Calculated properties

## monoclinic Ge3Si3N8 in C2, uniaxial strain ∥ [001]: -1.2%
LDA results
longest Si–neighbour distance in the first coordination sphere: 1.753 Å
average Poisson strain: 0.424 %

## hexagonal SnO2 in P63mc, ε_biax = +1.5% in the (0001) plane
PBE+D3(BJ) results
remark: doubtful
calculated bandgap: 1.29 eV
experiment: SnO2 (P42/mnm): band gap 3.7 eV (n-type)

## monoclinic HfZrNb2O8 in Pm
MACE-MPA-0 (machine-learned potential) results
bulk modulus B0: 205 GPa

## zinc-blende ZnS in F-43m, [111] axis strained by +2%, remaining dimensions unchanged
WC results
energy relative to the unstrained structure: 3.329 meV/atom
uniaxial tensile stress (negative in compression): 2.725 GPa

## hexagonal close-packed Re, pressure: 10 GPa
LDA results
density of states N(E) averaged over approximately EF ± 0.2 eV: 0.812 states/eV per atom
avg. Fermi velocity vF: 5.940 10⁵ m/s

## tetragonal Ag3Au5 in I4/mmm, ε_biax = +2% in the (110) plane
SevenNet-l3i5 (machine-learned potential) results
average volume per atom: 18.2 Å^3/atom

## orthorhombic AlB5As6 in Amm2
GFN1-xTB (tight binding) results
remark: doubtful: it relaxed to a cell whose proportions differ from the given one's by over 8%
average volume per atom: 17.4 Å^3/atom

## cubic AuZnAl in F-43m
PBEsol results
bulk modulus B0: 107 GPa

## fluorite CaF2, uniaxial strain ∥ [110]: +0.75%
PBE+D3(BJ) results
remark: without LO-TO splitting
highest Γ-point phonon frequency: 320 cm⁻¹
experiment: unstrained CaF2 (fluorite, Fm-3m): highest zone-centre phonon 320 cm⁻¹ (Raman spectroscopy)

## trigonal InAl5N5As in P3m1
MACE-MPA-0 (machine-learned potential) results
average volume per atom: 13.0 Å^3/atom

## orthorhombic ZrNbN2 in Imma, uniaxial strain ∥ [100]: +0.5%
PBEsol results
density of states N(E) averaged over approximately EF ± 0.4 eV: 0.384 states/eV per atom
energy relative to the unstrained structure: 0.292 meV/atom
uniaxial tensile stress (negative in compression): 1.796 GPa

## monoclinic Sn2Ge3Si3 in Cm, uniaxial strain ∥ [100]: -2%
PBEsol results
remark: doubtful: the gap is so narrow that the bands may be crossed or inverted
calculated bandgap: 0.07 eV

## orthorhombic CoCuGe2 in Pmn21, ε_biax = -0.5% in the (100) plane
r2SCAN results
calculated bandgap: 0.00 eV

## TiSiO4 in Pmma
PBE results
D_calc: 1.863 g/cm^3
mean nearest-neighbour distance: 1.687 Å
lattice parameter a: 5.480 Å
length of lattice vector b: 5.676 Å
c lattice constant: 8.019 Å
average Ti-site bond length (4 nearest neighbors): 1.807 Å

## 2H-SiC, wurtzite starting geometry
PBE+D3 results
energy relative to the P63mc phase: 3.99 meV/atom

## trigonal PbSi2CGe2 in P3m1, ε_biax = -0.8% in the (0001) plane
r²SCAN+rVV10 results
average volume per atom: 18.4 Å^3/atom

## monoclinic Pd4GeSi3 in Pm
PET-OMat-S (machine-learned potential) results
bulk modulus B0: 137 GPa

## antifluorite Mg2Ge in Fm-3m
GW (G₀W₀@PBE) results
calculated minimum direct band gap: 1.584 eV
experiment: smallest direct gap 1.64 eV (antifluorite, E0 transition at k = 0, tentative assignment, electroreflectance)

## cubic KTaO3, uniaxial strain ∥ [110]: +1.5%
PBEsol results
remark: without LO-TO splitting
highest Γ-point phonon frequency: 533 cm⁻¹
experiment: unstrained KTaO3 (Pm-3m): highest zone-centre phonon 543 cm⁻¹ (powder, 300 K, infrared reflectivity)

## monoclinic HfTiI8 in P2
PET-MAD-S 1.6+D3(BJ) (machine-learned potential) results
average volume per atom: 38.6 Å^3/atom

## OsSe2 in Pa-3, -3.6% biaxial strain in the (001) plane
PBEsol results
D_calc: 11.65 g/cm^3
mean nearest-neighbour distance: 2.407 Å
shortest Os–neighbor distance in the first coordination shell: 2.407 Å
longest Os–neighbour distance in the first coordination sphere: 2.457 Å
(001) out-of-plane strain: 1.731 %

## monoclinic In2GaN3 in Pm, uniaxial strain ∥ [010]: +1.2%
GFN1-xTB (tight binding) results
energy relative to the unstrained structure: 0.557 meV/atom
uniaxial tensile stress (negative in compression): 1.153 GPa

## orthorhombic BN in Fmm2
LDA (VWN) results
hole effective mass (harmonic mean over directions): 0.901 m₀

## trigonal Cr3PtSeTe3 in P3m1
SevenNet-0 (machine-learned potential) results
remark: without LO-TO splitting
highest Γ-point phonon frequency: 189 cm⁻¹